DFT results

Task: estimate the DFT-HSE06 result for a Ge-on-N substitution (3-fold site) in monoclinic Si2CN4 (space group Pc) (site fraction 1/16).
Answer: calculated widest gap near the Fermi level 2.290 eV, calculated gap between filled and empty levels 1.946 eV, net spin moment of the cell 1 μB and largest spin moment on one atom 0.376 μB

Task: estimate the r2SCAN+D3(BJ) result for an Ir-on-Se substitution in beta-indium monoselenide (space group P63/mmc) (site fraction 1/16).
Answer: calculated widest gap near the Fermi level 0.543 eV and calculated gap between filled and empty levels 0.000 eV
In experiments on undoped InSe (P63/mmc), the band gap is 1.34 eV (single crystal, 17 K, optical absorption edge).

Q: What does r2SCAN+rVV10 give for trigonal SnPbK2As2 (space group P3m1)?
A: The calculated widest gap near the Fermi level is 0.526 eV and the calculated gap between filled and empty levels is 0.526 eV.

Q: What does DFT-r2SCAN give for a neutral Se-on-Hg antisite in Tl2HgSe2 (space group P21/c) (30-atom cell)?
A: The calculated widest gap near the Fermi level is 0.692 eV and the calculated gap between filled and empty levels is 0.000 eV.

Task: estimate the DFT-HSE06 result for a neutral F interstitial in triclinic Al3Ga5P5As3 (space group P1) (32 atoms per supercell).
Answer: calculated widest gap near the Fermi level 1.014 eV and calculated gap between filled and empty levels 0.000 eV

Task: estimate the HISS result for neutral antisite Ti on the Mn sublattice in orthorhombic MnTiO4 (space group Cccm) (36 atoms per supercell).
Answer: calculated widest gap near the Fermi level 3.914 eV, calculated gap between filled and empty levels 3.914 eV, net spin moment of the cell 15 μB and largest spin moment on one atom 2.768 μB

Task: estimate the DFT-HSE06 result for a Se-on-S substitution (next to 1 Li) in monoclinic ThLi2K2S4 (space group C2/m) (site fraction 1/16).
Answer: calculated widest gap near the Fermi level 3.461 eV and calculated gap between filled and empty levels 3.461 eV

Q: What does DFT-HSE06 give for a Bi-on-Te substitution (site 3 of 7) in triclinic Zn4Cd3Te7 (space group P1) (site fraction 1/14)?
A: The calculated widest gap near the Fermi level is 1.114 eV and the calculated gap between filled and empty levels is 0.000 eV.

Task: estimate the DFT (LDA) result for trigonal Zn3Cd2MgS6 (space group P3m1).
Answer: calculated widest gap near the Fermi level 1.232 eV and calculated gap between filled and empty levels 1.232 eV

Task: estimate the DD-PBE0 result for cubic Ta3Ba4LiO12 (space group Im-3m).
Answer: calculated widest gap near the Fermi level 4.948 eV and calculated gap between filled and empty levels 4.948 eV

Q: What does r2SCAN+D4 give for BiSbOS2 (space group P4/nmm)?
A: The calculated widest gap near the Fermi level is 0.403 eV and the calculated gap between filled and empty levels is 0.403 eV.

Q: What does DFT-HSE06 give for a Sn-on-As substitution (site 2 of 3) in tetragonal Al2Ga5PAs6 (space group I-4m2) (site fraction 1/12) (remark: doubtful: the cell isn't fully relaxed)?
A: The calculated widest gap near the Fermi level is 0.897 eV and the calculated gap between filled and empty levels is 0.000 eV.

Task: estimate the HISS result for monoclinic HgAg2SiS2Se2 (space group C2).
Answer: calculated widest gap near the Fermi level 1.692 eV and calculated gap between filled and empty levels 1.692 eV

Task: estimate the DFT-HSE06 result for a neutral Br vacancy in YTlGeBr6 (space group P312) (27-atom cell).
Answer: calculated widest gap near the Fermi level 1.728 eV, calculated gap between filled and empty levels 1.715 eV, net spin moment of the cell 1 μB and largest spin moment on one atom 0.394 μB

Task: estimate the HSE03 result for the neutral S vacancy (site 3 of 5) in a sheet of Pt3TeS5 (27 atoms per supercell).
Answer: calculated widest gap near the Fermi level 0.810 eV and calculated gap between filled and empty levels 0.810 eV

Task: estimate the DFT-HSE06 result for the neutral Ga vacancy (site 4 of 4) in triclinic Ga2In2P3As (space group P1) (32 atoms per supercell) (remark: doubtful: the moment doesn't fit the electron count, so bands are partly filled on this k-mesh).
Answer: calculated widest gap near the Fermi level 0.326 eV, calculated gap between filled and empty levels 0.000 eV, net spin moment of the cell 1.5 μB and largest spin moment on one atom 0.424 μB

Task: estimate the DFT-HSE06 result for Ga4Al3P4As3 (space group R3m).
Answer: calculated widest gap near the Fermi level 1.976 eV and calculated gap between filled and empty levels 1.976 eV

Q: What does HISS give for a neutral Cu vacancy in CuTi2O5 (space group C2/c) (32-atom cell) (remark: doubtful)?
A: The calculated widest gap near the Fermi level is 0.979 eV.

Q: What does DFT-PBEsol give for a Ga-on-Si substitution in orthorhombic magnesium orthosilicate (Mg2SiO4) (space group Fddd) (site fraction 1/4)?
A: The calculated widest gap near the Fermi level is 3.722 eV and the calculated gap between filled and empty levels is 0.000 eV.
Experiment gives undoped Mg2SiO4 (forsterite, Pnma) a band gap of 7.8 eV.

Q: What does DFT-HSE06 give for zircon-type yttrium orthovanadate?
A: The calculated widest gap near the Fermi level is 4.491 eV and the calculated gap between filled and empty levels is 4.491 eV.
Experimentally, YVO4 (I41/amd) has an optical gap of 4.0 eV (approximate absorption edge).

Q: What does DFT-HSE06 give for a neutral F interstitial in orthorhombic GaB4P5 (space group Imm2) (30 atoms per supercell)?
A: The calculated widest gap near the Fermi level is 0.662 eV and the calculated gap between filled and empty levels is 0.000 eV.

Q: What does r2SCAN+D3(BJ) give for Hf3Sn2S3Se7 (space group P3m1)?
A: The calculated widest gap near the Fermi level is 0.895 eV and the calculated gap between filled and empty levels is 0.895 eV.

Q: What does DFT-HSE06 give for a Cl-on-Se substitution (site 1 of 2) in monoclinic scandium(III) selenide (Sc2Se3) (space group C2/m) (site fraction 1/18)?
A: The calculated widest gap near the Fermi level is 1.504 eV and the calculated gap between filled and empty levels is 0.000 eV.
Measurements on undoped Sc2Se3 (Fddd) find a band gap of 2.13 eV.

Task: estimate the PBEsol0 result for an I-on-Br substitution in bromargyrite (silver bromide) (site fraction 1/16).
Answer: calculated widest gap near the Fermi level 2.451 eV and calculated gap between filled and empty levels 2.451 eV
As measured, undoped AgBr (Fm-3m) has a band gap of 2.5 eV (powder, UV-vis diffuse reflectance).

Q: What does r2SCANh give for InAlP2 (space group P-4m2)?
A: The calculated widest gap near the Fermi level is 2.390 eV and the calculated gap between filled and empty levels is 2.390 eV.
Experimentally, In0.5Al0.5P (zincblende random alloy, F-43m) has a smallest direct gap of 2.6 eV (film, low-temperature optical absorption).

Q: What does DFT-PBEsol give for a Sr-on-Ca substitution in orthorhombic Hf2PbCaO6 (space group Imm2) (site fraction 1/4)?
A: The calculated widest gap near the Fermi level is 3.288 eV and the calculated gap between filled and empty levels is 3.288 eV.

Q: What does PBE0 give for Te substituting for Se (site 3 of 4) in Cd2ZnSSe2 (space group Pm) (1 in 8)?
A: The calculated widest gap near the Fermi level is 2.203 eV and the calculated gap between filled and empty levels is 2.203 eV.

Task: estimate the SCAN result for 21R-SiC (space group R3m).
Answer: calculated widest gap near the Fermi level 2.209 eV and calculated gap between filled and empty levels 2.209 eV
When it is measured, the band gap is 2.86 eV (21R, 4.2 K, indirect, exciton gap (exciton binding energy not added)).

Q: What does DFT-r2SCAN give for a Ge-on-Sb substitution (8-fold site) in monoclinic AlCs6Sb3 (space group P21/m) (site fraction 1/12)?
A: The calculated widest gap near the Fermi level is 0.792 eV and the calculated gap between filled and empty levels is 0.792 eV.

Q: What does DFT-HSE06 give for an Au-on-Hg substitution (site 2 of 2) in tetragonal AlHg2CuS4 (space group I-4) (site fraction 1/10)?
A: The calculated widest gap near the Fermi level is 0.792 eV, the calculated gap between filled and empty levels is 0.344 eV, the net spin moment of the cell is 1 μB and the largest spin moment on one atom is 0.233 μB.

Q: What does DFT-HSE06 give for monoclinic TiGeN2O (space group Cc)?
A: The calculated widest gap near the Fermi level is 3.996 eV and the calculated gap between filled and empty levels is 3.996 eV.

Q: What does r2SCAN+rVV10 give for Sn substituting for Ga in Ga2MnWO8 (space group Cmmm) (1 in 8)?
A: The calculated widest gap near the Fermi level is 0.760 eV and the calculated gap between filled and empty levels is 0.000 eV.